DFT results

With r2SCAN, we obtain for AsCuGa₂S₂ in I4̄m2 a B0 of 80 GPa.
Calculations on CNb₃Si(131) surface in Cmcm with r2SCAN+rVV10 yield a γ_surf of 2.7 J/m2.
With r2SCAN, we obtain for FeGaMn in Pnma a modulus of rigidity (G) of 70 GPa and an E of 177 GPa.
Calculations on Ag₂Ba₂Sn in C2/c with r2SCAN+rVV10 yield an E_f of -0.5 eV atom⁻¹.
With r2SCAN, we obtain for YCo2Ga3 in P6/mmm a largest atom-resolved magnetic moment of 0.92 μ_B, a net magnetization of 0.00 T, a magnitude of the spin polarization at the Fermi level of 0.00 % and a ferromagnetic stabilization energy relative to the lowest competing magnetic order of -14 meV per magnetic atom.
Calculations on Ba₂CaO₁₅Sr₂Ti₅ in Pm with r2SCAN yield a B0 of 131 GPa.
Calculations on InO₃Sc in R3̄ with a thermal average over PBEsol's bands (fitted to HSE06's) yield a HSE06 conductivity effective mass of electrons of 0.458 m₀ and a conductivity effective mass of holes from the HSE06 band structure of 2.222 m₀.
Calculations on CaGeO₃ perovskite in Pnma with r2SCAN yield an average volume per atom of 10 Å³ per atom. In experiments on it, the volume is 10.32 Å³/atom (diffraction).
Calculations on Al₄As₄CdS in R3m with r2SCAN yield a mass density of 3.94 g/cm^3, a signed distance to the hull of all other phases (positive above) of -11 meV per atom and an E_coh of 3.66 eV atom⁻¹.
Calculations on Ni₂Te₂Y₇ in Imm2 with r2SCAN yield an E_f of -0.7 eV atom⁻¹.
With r2SCAN, we obtain for As₃GeHf₂ in P4̄m2 an E_f of -0.8 eV atom⁻¹.
With PBEsol, we obtain for NNdNiSi(111) surface in P4/nmm (NSP calculation) a γ_surf of 1.5 J/m2.
Calculations on GaIn₃O₆ in R3 with r2SCAN+rVV10 with independent particles and HSE06's gap, where absorption reaches 1 per μm (remark: by direct transitions alone, 0.34 eV above the indirect gap) yield a photon energy at which the absorption coefficient reaches 1 μm⁻¹ of 3.41 eV.
Calculations on Y2MnFeO6 in P21/c (temperature: 300) with r2SCAN (remark: without scattering by spins) yield a phonon thermal conductivity κph in the direction where it is highest, from the Boltzmann equation with r2SCAN at room temperature of 5.72 W m-1 K-1, a direction-averaged phonon thermal conductivity of the isotopically pure crystal at room temperature from the Boltzmann transport equation with r2SCAN of 5.44 W m-1 K-1, a lattice thermal conductivity κa at room temperature from r2SCAN BTE calculations of 5.72 W m-1 K-1, a b-axis lattice thermal conductivity at room temperature from the Boltzmann transport equation with r2SCAN of 5.64 W m-1 K-1 and a κph ∥ c (300 K, BTE, r2SCAN) of 4.94 W m-1 K-1.
Calculations on KSbP2Se6 in P21 with HSE06 yield a theoretical minimum direct band gap of 2.62 eV.
Calculations on O₆Sc₂W in P4₂/mnm with r2SCAN yield a mass density of 5.82 g/cm^3, a signed distance to the hull of all other phases (positive above) of 9 meV per atom and an E_coh of 6.87 eV atom⁻¹.
With r2SCAN+rVV10, we obtain for chalcopyrite CaGeN₂(101) surface a γ_surf of 1.8 J/m2.
With r2SCAN, we obtain for GeZr(221) surface in Pm3̄m (remark: perhaps lowered by a distortion) a γ_surf of 0.3 J/m2.
Calculations on Ca₃YZn₄ in Amm2 with r2SCAN yield an E_f of -0.3 eV atom⁻¹.
Calculations on CuIn₂PS₂ in I4̄m2 (temperature: 300) with HSE06 yield a maximum directional lattice thermal conductivity κ_lat at room temperature (BTE with HSE06 force constants) of 8.83 W m-1 K-1, a directionally averaged lattice thermal conductivity κL of the isotopically pure crystal at room temperature from the HSE06 phonon BTE of 8.33 W m-1 K-1, a τ_4ph⁻¹/τ_tot⁻¹ for heat-carrying phonons at room temperature (HSE06, Boltzmann equation) of 21.1 %, a Λ50 at room temperature (phonon BTE, HSE06) of 213.8 nm, a lattice contribution to the a-axis thermal conductivity at room temperature (HSE06 + BTE) of 8.83 W m-1 K-1 and a κ_lat along the b axis at room temperature from the phonon Boltzmann equation in HSE06 of 8.83 W m-1 K-1.
With PBEsol, harmonic, we obtain for AsInSe in Pnma (element: In) (remark: relaxed again to a volume 8% smaller than its try's) a lowest Γ-point optical phonon frequency (PBEsol, negative if imaginary) of 11 cm⁻¹, a PBEsol wavenumber of the highest mode at q = 0 with no LO-TO correction of 254 cm⁻¹, a lowest phonon frequency at cell-doubling q-points (PBEsol, negative if imaginary) of 8 cm⁻¹, a most negative imaginary-mode wavenumber calculated with the PBEsol functional (0 if none) of 0 cm⁻¹, a maximum lattice vibrational frequency at the PBEsol level of 254 cm⁻¹ and a PBEsol first phonon gap edge ratio (upper/lower, 1 if gapless) of 1.23.
Calculations on O₅Ti₂V in C2/c (start: r²SCAN+U) with spin-polarised G0W0 from r2SCAN+U yield a lowest empty d level relative to the conduction band minimum (G0W0 on top of r²SCAN+U) of 0.00 eV.
Calculations on GaMg₇ in P4/mmm with G0W0 from r2SCAN yield an inelastic lifetime τ of 2 eV electrons in the G0W0 approximation of 8.4 fs, a G0W0 electron inelastic mean free path at 2 eV of 9.5 nm, a G0W0 electron inelastic mean free path at 5 eV of 2.1 nm, a τh at 2 eV (G₀W₀) of 6.8 fs and a hole IMFP at 2 eV (G0W0) of 7.4 nm.
Calculations on O₈Sr₂Ti₃ in Cmmm with HSE06 yield an ε∞ of 5.27, a frequency of the lowest-lying optic mode at the zone centre of -280 cm⁻¹ and a maximum zone-center phonon frequency with LO-TO splitting of 830 cm⁻¹.
With r2SCAN, we obtain for GeLi₂O₄Pb in I4̄2m a lattice thermal conductivity κa at room temperature from r2SCAN BTE calculations of 2.71 W m-1 K-1, a b-axis lattice thermal conductivity at room temperature from the Boltzmann transport equation with r2SCAN of 2.71 W m-1 K-1, a κph ∥ c (300 K, BTE, r2SCAN) of 1.92 W m-1 K-1, a phonon mean free path at which the normalized cumulative κL reaches 0.5 (BTE with r2SCAN, T = 300 K) of 4.3 nm, a direction-averaged phonon thermal conductivity of the isotopically pure crystal at room temperature from the Boltzmann transport equation with r2SCAN of 2.46 W m-1 K-1 and a four-phonon contribution to the total scattering rate of heat-carrying phonons at room temperature (BTE, r2SCAN) of 12.5 %.
Calculations on Cu₄MnSn in F4̄3m with r2SCAN yield a largest atom-resolved magnetic moment of 4.25 μ_B, a net magnetization of 0.00 T, a magnitude of the spin polarization at the Fermi level of 0.00 % and a ferromagnetic stabilization energy relative to the lowest competing magnetic order of -60 meV per magnetic atom. Experiment gives it an ordered moment of 4.7 μB (for Mn, at 22 K, by neutron diffraction).
With r2SCAN+rVV10, we obtain for Al₂TiZn in P4/mmm a mass density of 4.65 g/cm^3, a signed distance to the hull of all other phases (positive above) of -13 meV per atom, an E_coh of 3.95 eV atom⁻¹ and a D(EF) of 0.30 per eV per atom.
Calculations on LiNbNiO₄ in P4₁22 with r2SCAN+U yield a mass density of 4.78 g/cm^3 and a signed distance to the hull of all other phases (positive above) of 44 meV per atom.
Calculations on CaNi2F6 in P-31m with Boltzmann equation in r2SCAN+U (remark: without scattering by spins) yield a κL,max/κL,min (r2SCAN+U, 300 K) of 1.54, a r2SCAN+U phonon thermal conductivity at room temperature in the direction of poorest heat conduction of 5.74 W m-1 K-1 and a Tr(κph)/3 at room temperature from the phonon Boltzmann equation at the r2SCAN+U level of 7.80 W m-1 K-1.
With PBE0, we obtain for Ba₂Hf₃O₈ in C2/m a static relative permittivity of 15.
With r2SCAN, we obtain for AlCo₂V(111) surface in Fm3̄m a γ_surf of 3.1 J/m2.
Calculations on Sc12MgNi6 in Im-3 with r2SCAN yield a mass density of 4.08 g/cm^3, a signed distance to the hull of all other phases (positive above) of 50 meV per atom, an E_coh of 4.38 eV atom⁻¹ and a D(EF) of 1.23 per eV per atom.